Simulation summary

formula & symmetry & case & method & remark & result & experiment \\
\hline
Mg$_{5}$Au$_{4}$Zn$_{4}$ & I4/m & neutral magnesium vacancy, in the magnesium-rich limit & r²SCAN & - & energy of formation 1.4 eV & - \\
Zr3TiN4 & R-3m & interstitial S & r²SCAN & - & excess volume of the cell with one added S atom over the pristine cell 25.6 Å^3; change in total magnetic moment of the cell on adding one S atom 0.00 Bohr magnetons & - \\
Nd$_{3}$SbO$_{7}$ & Cmcm & - & r²SCAN & - & electronic contribution to the dielectric constant from r2SCAN 4.11 & - \\
AuIn3O6 & C2/m & (11-2) surface & r²SCAN & may be polar & specific surface energy 0.5 J m⁻² & - \\
SrAg$_{9}$Zn$_{2}$ & I4$_{1}$/amd & (111) face & PBEsol & - & specific surface energy 1.0 J m⁻² & - \\
Ga$_{2}$Sn$_{2}$O$_{7}$ & C2/c & (11$\bar{2}$) face & r²SCAN & - & specific surface energy 1.0 J m⁻² & - \\
Lu$_{3}$HfN$_{4}$ & Cmmm & neutral nitrogen vacancy & r²SCAN & - & M$_{tot}$(with vacancy) − M$_{tot}$(pristine) 0.00 Bohr magnetons & - \\
Ti$_{4}$VGa$_{3}$ & I4/mmm & - & r²SCAN & - & net magnetization 0.0 μB per atom & - \\
NaScS$_{2}$ & R$\bar{3}$m & neutral sulfur vacancy & r²SCAN & - & M$_{tot}$(with vacancy) − M$_{tot}$(pristine) 0.00 Bohr magnetons & - \\
Ag$_{2}$HgSiTe$_{2}$Se$_{2}$ & C2 & - & HSE06 & - & calculated minimum direct band gap 1.01 eV & - \\
La$_{3}$Mn$_{2}$Sb$_{3}$O$_{14}$ & R$\bar{3}$m & (01$\bar{1}$2) face & r2SCAN+U & - & specific surface energy 1.4 J m⁻² & - \\
GaHf$_{4}$N$_{3}$ & P6$_{3}$/mmc & - & HSE06 & - & calculated band gap 0.0 eV & - \\
211 MAX phase Nb$_{2}$AlC & - & - & PBEsol & - & rigidity modulus 122 GPa; Young's modulus of elasticity 299 GPa & shear modulus 117 GPa, Young's modulus 286 GPa (polycrystal, ultrasonic speeds of sound) \\
Pd3Bi2S2 & C2/m & - & r2SCAN+rVV10 & - & rigidity modulus 16 GPa; Young's modulus of elasticity 44 GPa & - \\
Li$_{2}$Cu$_{5}$Si$_{4}$O$_{14}$ & P$\bar{1}$ & - & r2SCAN+U & - & mass per unit volume 4.11 g/cm^3; decomposition energy (negative if stable) 22 meV per atom & - \\
monoclinic Sr$_{2}$ScSbO$_{6}$ & - & - & r2SCAN+rVV10 & - & cell volume per atom 13 A^3/atom & - \\